formula  symmetry  case  method  remark  result  lab value
MgCd3S2Se2  P3m1  -  PET-OMAD-S (machine-learned potential)  -  stiffness matrix element C44 13.23 GPa; polycrystalline Poisson's ratio ν (Hill average) 0.372; v$_L$ (polycrystal) 3.972 km/s; polycrystalline transverse sound velocity 1.792 km/s; Debye characteristic temperature from elastic data 203.4 K  -
ordered Hg$_{0.5}$Mg$_{0.5}$Se$_{0.5}$Te$_{0.5}$  R3m, No. 160  -  MACE-MPA-0 (machine-learned potential)  -  stiffness matrix element C44 10.64 GPa; polycrystalline Poisson's ratio ν (Hill average) 0.336; v$_L$ (polycrystal) 3.164 km/s; polycrystalline transverse sound velocity 1.574 km/s; Debye characteristic temperature from elastic data 165.2 K  -
Pd (palladium)  -  -  GGA-PBE  -  stiffness matrix element C44 68.19 GPa; polycrystalline Poisson's ratio ν (Hill average) 0.376; v$_L$ (polycrystal) 4.517 km/s; polycrystalline transverse sound velocity 2.011 km/s; Debye characteristic temperature from elastic data 271.2 K  C44 71.7 GPa (fcc, 298 K), Poisson's ratio 0.39 (296 K, annealed), longitudinal speed of sound 4540 m/s (fcc, 293 K), transverse speed of sound 2.005 km/s (cubic, 0 K), Debye temperature 275 K (from elastic constants, elastic constants extrapolated to 0 K)
γ-vanadium dihydride  -  -  LDA  -  stiffness matrix element C44 104.7 GPa; polycrystalline Poisson's ratio ν (Hill average) 0.287; v$_L$ (polycrystal) 8.188 km/s; polycrystalline transverse sound velocity 4.479 km/s; Debye characteristic temperature from elastic data 823.4 K  -
TaGe  I4$_1$md, No. 109  -  PET-MAD-S 1.6 (machine-learned potential)  -  stiffness matrix element C44 132.8 GPa; polycrystalline Poisson's ratio ν (Hill average) 0.227  -
Li2PtGa  F-43m  -  r²SCAN  -  stiffness matrix element C44 66.12 GPa; polycrystalline Poisson's ratio ν (Hill average) 0.323  -
W$_6$RhPt  P4/mmm, No. 123  -  MACE-MPA-0 (machine-learned potential)  -  stiffness matrix element C44 92.42 GPa; polycrystalline Poisson's ratio ν (Hill average) 0.384; v$_L$ (polycrystal) 4.501 km/s; polycrystalline transverse sound velocity 1.950 km/s; Debye characteristic temperature from elastic data 262.5 K  -
ZrNb3Mo2N6  P3m1  -  PET-OMAD-S (machine-learned potential)  -  stiffness matrix element C44 216.9 GPa  -
HfMoCO  P3m1, No. 156  -  PET-OMAD-S (machine-learned potential)  -  stiffness matrix element C44 49.79 GPa; polycrystalline Poisson's ratio ν (Hill average) 0.335; v$_L$ (polycrystal) 5.654 km/s; polycrystalline transverse sound velocity 2.819 km/s; Debye characteristic temperature from elastic data 421.6 K  -
AlBNAs  R3m, No. 160  -  PET-MAD-S 1.6 (machine-learned potential)  -  stiffness matrix element C44 79.98 GPa  -
ordered Ga$_{0.5}$Al$_{0.5}$Bi  R3m, No. 160  on the lattice of GaAlSb2  PET-OMat-S (machine-learned potential)  -  stiffness matrix element C44 16.14 GPa; polycrystalline Poisson's ratio ν (Hill average) 0.355; v$_L$ (polycrystal) 3.495 km/s; polycrystalline transverse sound velocity 1.658 km/s; Debye characteristic temperature from elastic data 178.5 K  -
InGaSb2  P3m1  -  PET-MAD-S 1.6+D3(BJ) (machine-learned potential)  -  stiffness matrix element C44 20.24 GPa; polycrystalline Poisson's ratio ν (Hill average) 0.273; Vickers hardness H$_V$ from an empirical formula 3.724 GPa; v$_L$ (polycrystal) 3.740 km/s; polycrystalline transverse sound velocity 2.089 km/s; Debye characteristic temperature from elastic data 219.4 K  -
NbCo$_2$Ti  P4/mmm, No. 123  -  PET-OMat-S (machine-learned potential)  -  stiffness matrix element C44 70.02 GPa; polycrystalline Poisson's ratio ν (Hill average) 0.346; v$_L$ (polycrystal) 5.777 km/s; polycrystalline transverse sound velocity 2.805 km/s; Debye characteristic temperature from elastic data 393.1 K  -
Cd5SSe4  R3m  -  PET-OMat-S (machine-learned potential)  -  stiffness matrix element C44 13.40 GPa; polycrystalline Poisson's ratio ν (Hill average) 0.347; v$_L$ (polycrystal) 3.579 km/s; polycrystalline transverse sound velocity 1.732 km/s; Debye characteristic temperature from elastic data 188.4 K  -
ErCoAgB$_2$  I$\bar{4}$m2, No. 119  -  MACE-MPA-0 (machine-learned potential)  -  stiffness matrix element C44 3.87 GPa; polycrystalline Poisson's ratio ν (Hill average) 0.407  -
In$_2$GaN$_3$  P3m1, No. 156  -  GGA-PBEsol  -  stiffness matrix element C44 51.82 GPa  -
Au (gold)  -  -  GGA-PBE  -  stiffness matrix element C44 28.23 GPa  C44 43.6 GPa (single crystal, 298 K)
Ag$_3$Hg  Pm$\bar{3}$m, No. 221  -  GGA-PBEsol  -  stiffness matrix element C44 42.60 GPa; polycrystalline Poisson's ratio ν (Hill average) 0.382; v$_L$ (polycrystal) 3.445 km/s; polycrystalline transverse sound velocity 1.506 km/s; Debye characteristic temperature from elastic data 194.6 K  -
Fe$_5$Pd$_4$Pt  P4/mmm, No. 123  -  PET-OMat-S (machine-learned potential)  -  stiffness matrix element C44 99.36 GPa; polycrystalline Poisson's ratio ν (Hill average) 0.278; v$_L$ (polycrystal) 4.830 km/s; polycrystalline transverse sound velocity 2.680 km/s; Debye characteristic temperature from elastic data 370.2 K  -
ordered CuAl$_{0.5}$Ga$_{0.5}$O$_2$  P$\bar{3}$m1, No. 164  -  SevenNet-0 (machine-learned potential)  -  stiffness matrix element C44 24.16 GPa  -
NaZnAs  P4/nmm  -  PET-OMat-S (machine-learned potential)  -  stiffness matrix element C44 19.60 GPa; polycrystalline Poisson's ratio ν (Hill average) 0.255; v$_L$ (polycrystal) 3.763 km/s; polycrystalline transverse sound velocity 2.159 km/s; Debye characteristic temperature from elastic data 259.0 K  -
In$_3$PAsSb  P3m1, No. 156  -  PET-OMat-S (machine-learned potential)  -  stiffness matrix element C44 19.44 GPa; polycrystalline Poisson's ratio ν (Hill average) 0.292; Vickers hardness H$_V$ from an empirical formula 3.275 GPa; v$_L$ (polycrystal) 3.789 km/s; polycrystalline transverse sound velocity 2.053 km/s; Debye characteristic temperature from elastic data 217.7 K  -
MnPtNi  P3m1, No. 156  -  MACE-MPA-0 (machine-learned potential)  not the ground state  stiffness matrix element C44 75.01 GPa; polycrystalline Poisson's ratio ν (Hill average) 0.313; v$_L$ (polycrystal) 4.372 km/s; polycrystalline transverse sound velocity 2.281 km/s; Debye characteristic temperature from elastic data 317.0 K  -
CuGeAs  F-43m  -  LDA  -  stiffness matrix element C44 19.94 GPa; polycrystalline Poisson's ratio ν (Hill average) 0.382; v$_L$ (polycrystal) 4.479 km/s; polycrystalline transverse sound velocity 1.956 km/s; Debye characteristic temperature from elastic data 256.8 K  -
In$_2$AlP$_2$As  I$\bar{4}$m2, No. 119  -  MACE-MPA-0 (machine-learned potential)  -  stiffness matrix element C44 41.45 GPa; polycrystalline Poisson's ratio ν (Hill average) 0.314; Vickers hardness H$_V$ from an empirical formula 4.604 GPa; v$_L$ (polycrystal) 5.111 km/s; polycrystalline transverse sound velocity 2.663 km/s; Debye characteristic temperature from elastic data 302.1 K  -
PbMg$_2$I$_6$  R3m, No. 160  -  MACE-MPA-0+D3(BJ) (machine-learned potential)  -  stiffness matrix element C44 6.15 GPa; polycrystalline Poisson's ratio ν (Hill average) 0.268  -
ordered Zn$_{0.5}$Hg$_{0.5}$Se$_{0.5}$Te$_{0.5}$  P3m1, No. 156  -  GGA-PBE  -  stiffness matrix element C44 14.37 GPa; polycrystalline Poisson's ratio ν (Hill average) 0.326; v$_L$ (polycrystal) 3.191 km/s; polycrystalline transverse sound velocity 1.621 km/s; Debye characteristic temperature from elastic data 173.4 K  -
SnSi$_5$  P3m1, No. 156  on the lattice of GeSi5  GGA-PBE  -  stiffness matrix element C44 44.23 GPa; polycrystalline Poisson's ratio ν (Hill average) 0.316; v$_L$ (polycrystal) 6.852 km/s; polycrystalline transverse sound velocity 3.551 km/s; Debye characteristic temperature from elastic data 429.4 K  -
Al2AsBi  P3m1  -  LDA  doubtful  stiffness matrix element C44 24.90 GPa; polycrystalline Poisson's ratio ν (Hill average) 0.284; v$_L$ (polycrystal) 4.250 km/s; polycrystalline transverse sound velocity 2.334 km/s; Debye characteristic temperature from elastic data 260.3 K  -
PbCdSSe  P4/mmm, No. 123  -  PET-OMat-S (machine-learned potential)  -  stiffness matrix element C44 18.55 GPa; polycrystalline Poisson's ratio ν (Hill average) 0.283; v$_L$ (polycrystal) 3.597 km/s; polycrystalline transverse sound velocity 1.978 km/s; Debye characteristic temperature from elastic data 222.6 K  -
NiO  R-3m  -  WC  -  stiffness matrix element C44 98.34 GPa; largest on-site spin moment 1.325 μB; polycrystalline Poisson's ratio ν (Hill average) 0.348; v$_L$ (polycrystal) 6.689 km/s; polycrystalline transverse sound velocity 3.233 km/s; Debye characteristic temperature from elastic data 524.0 K  ordered moment 2 μB (rhombohedral, for Ni, neutron diffraction), Poisson's ratio 0.278 (trigonal, single crystal, 296 K, Hill average from single-crystal constants, ultrasonic pulse), longitudinal speed of sound 6.58 km/s (trigonal, single crystal, 296 K, Hill average from single-crystal constants, ultrasonic pulse), transverse speed of sound 3.651 km/s (trigonal, single crystal, 296 K, Hill average from single-crystal constants, ultrasonic pulse), Debye temperature 579.2 K (trigonal, single crystal, 296 K, from elastic constants, ultrasonic pulse)
TiNbAlC  P$\bar{6}$m2, No. 187  -  PET-OMAD-S (machine-learned potential)  -  stiffness matrix element C44 114.0 GPa; polycrystalline Poisson's ratio ν (Hill average) 0.210; v$_L$ (polycrystal) 7.309 km/s; polycrystalline transverse sound velocity 4.430 km/s; Debye characteristic temperature from elastic data 605.9 K  -